[a hybrid's calculation of manganese's light (HSE06 ΔSCF on r²SCAN+U's structure, scaled to measurement)] austinite (AsCaHO5Zn): energy of Mn²⁺'s emission = 1.56 eV